Simulation summary

formula & space group & case & experiment & functional & remark & result \\
\hline
orthorhombic La3 O8 Pb1 V1 & Cmcm, #63 & at 600 K & - & DFT-r2SCAN & - & 100 × F$_{cubic}$/F$_{harmonic}$ at classical thermal displacements 23; percentage contribution of four-phonon processes to the scattering of heat-carrying phonons 16; percentage contribution of tunneling to thermal conductivity 36 \\
triclinic Ca2 Mn1 O6 Sb1 & P$\bar{1}$, #2 & - & - & r²SCAN+U and HSE06 & - & high-frequency dielectric constant 4.17; ionic dielectric constant ε$_{ion}$ 11.8; optical refractive index 2.04; birefringence 0.100; reflectivity below the band gap 0.117; electronic dipole polarizability 14.4 Å³ per formula unit \\
LiNbO3-type MgSnO$_{3}$ & - & - & - & DFT-r2SCAN & - & lattice vibrational free energy at 50 K 72 meV atom⁻¹; lattice vibrational free energy at 100 K 71 meV atom⁻¹; lattice vibrational free energy at 200 K 65 meV atom⁻¹; lattice vibrational free energy at 298 K 51 meV atom⁻¹; lattice vibrational free energy at 600 K -24 meV atom⁻¹; lattice vibrational free energy at 1000 K -178 meV atom⁻¹ \\
monoclinic Al4 O15 Sc2 Sr6 & C2, #5 & - & - & DFT-r2SCAN & - & highest linear electro-optical (Pockels) coefficient 1.91 pm/V; maximum n³r 11.8 pm/V; largest electro-optic n³r normalised to the permittivity along the field 0.65 pm/V \\
tetragonal Cu2 O4 Zn1 & I4$_{1}$/a, #88 & at 600 K & - & DFT-r2SCAN & - & 100 × F$_{cubic}$/F$_{harmonic}$ at classical thermal displacements 23; percentage contribution of four-phonon processes to the scattering of heat-carrying phonons 12; percentage contribution of tunneling to thermal conductivity 13 \\
hexagonal N1 Y1 & P6$_{3}$/mmc, #194 & at 600 K & - & DFT-r2SCAN & - & lattice thermal conductivity 20 W/mK; phonon thermal conductivity of the isotopically pure crystal 20 W/mK; κ$_{L}$ at 100 nm grain size 12 W/mK; lattice contribution to the thermal diffusivity 8.9 mm²/s; C$_{V}$/V 2.29 MJ/(m³ K); specific-heat-weighted anharmonic phonon linewidth in percent of frequency 3.1 \\
trigonal C1 Si1 & P3m1, #156 & - & C1 Si1 (3C (beta, cubic zinc blende), F-43m): electronic permittivity = 6.49 (visible/NIR optical measurements); C1 Si1 (6-layer polytype, P63mc): size of the birefringence = 0.043 (at 589 nm, Thibault's sodium-light value); C1 Si1 (trigonal): refractive index = 2.654 (293 K) & DFT-r2SCAN & - & high-frequency dielectric constant 6.58; ionic dielectric constant ε$_{ion}$ 3.33; optical refractive index 2.57; birefringence 0.036; reflectivity below the band gap 0.193; electronic dipole polarizability 3.21 Å³ per formula unit \\
monoclinic O6 Ta2 Zn1 & C2/m, #12 & free holes & - & r²SCAN + SOC & - & 900 K Seebeck coefficient when doped to 1e+18 carriers per cubic centimeter 799 μV K⁻¹; 900 K Seebeck coefficient when doped to 1e+19 carriers per cubic centimeter 601 μV K⁻¹; 900 K Seebeck coefficient when doped to 1e+20 carriers per cubic centimeter 403 μV K⁻¹; 900 K Seebeck coefficient when doped to 1e+21 carriers per cubic centimeter 205 μV K⁻¹ \\
tetragonal Gd1 K1 Na1 Nb1 O5 & P4/nmm, #129 & - & - & DFT-r2SCAN & - & Nb–O nearest-neighbor distance 1.84 Å; Na–O nearest-neighbor distance 2.27 Å; Gd–O nearest-neighbor distance 2.43 Å; K–O nearest-neighbor distance 2.84 Å \\
rhombohedral La2 O6 Sr1 Zr1 & R3, #146 & - & - & DFT-r2SCAN & - & largest longitudinal piezoelectric stress constant 1.21 C/m2; maximum longitudinal piezoelectric coefficient d$_{33}$* 10.6 pC/N; maximum shear piezoelectric response d$_{shear}$ 9.7 pC/N; absolute value of the hydrostatic piezoelectric modulus d$_{h}$ 9.9 pC/N; maximum longitudinal piezoelectric voltage coefficient 56.4 mV m/N; maximum thickness-mode electromechanical coupling coefficient k_t² 6.6 % \\
KSmHP3O10 & P-1 & at 300 K & - & DFT-r2SCAN & - & median phonon MFP for thermal transport 23 nm; median heat-carrier speed 2.5 km/s; median τ$_{ph}$ (heat carriers) 7.6 ps \\
LiHoW2O8 & P2/c & at 300 K & - & DFT-r2SCAN & - & 100 × F$_{cubic}$/F$_{harmonic}$ at classical thermal displacements 14; percentage contribution of four-phonon processes to the scattering of heat-carrying phonons 14; percentage contribution of tunneling to thermal conductivity 31 \\
monoclinic Cl2 La3 Si3 & C2/m, #12 & n-type conduction & - & r²SCAN + SOC & The undoped crystal's own electrons and holes change the coefficient by 10 μV/K or more up to 10²¹ per cm³ at 300 K, up to 10²¹ at 600 K and up to 10²¹ at 900 K, and the second set's often at heavier doping and lower temperature too. Those values hang on the overlap, and on giving electrons and holes the same relaxation time. r2SCAN can close a real gap. HSE06 gives these bands no gap & 900 K Seebeck coefficient when doped to 1e+18 carriers per cubic centimeter -29 μV K⁻¹; 900 K Seebeck coefficient when doped to 1e+19 carriers per cubic centimeter -29 μV K⁻¹; 900 K Seebeck coefficient when doped to 1e+20 carriers per cubic centimeter -29 μV K⁻¹; 900 K Seebeck coefficient when doped to 1e+21 carriers per cubic centimeter -26 μV K⁻¹ \\
orthorhombic Ge2 La1 Pt1 & Cmcm, #63 & - & - & DFT-r2SCAN & - & rms displacement of Ge along the a axis at 298 K 0.105 Å; b-axis RMS displacement of Ge at 298 K 0.079 Å; r.m.s. amplitude of thermal vibration of Ge along the c-axis at T = 298 K 0.083 Å \\
monoclinic O9 Pb3 Ti2 Zr1 & Cm, #8 & - & - & DFT-r2SCAN & - & theoretical VBM–CBM gap 2.49 eV \\
cubic Pd13 Te3 & Fd$\bar{3}$m, #227 & - & - & DFT-r2SCAN & - & rms atomic displacement of palladium per Cartesian direction at 298 K 0.114 Å; rms atomic displacement of tellurium per Cartesian direction at 298 K 0.114 Å \\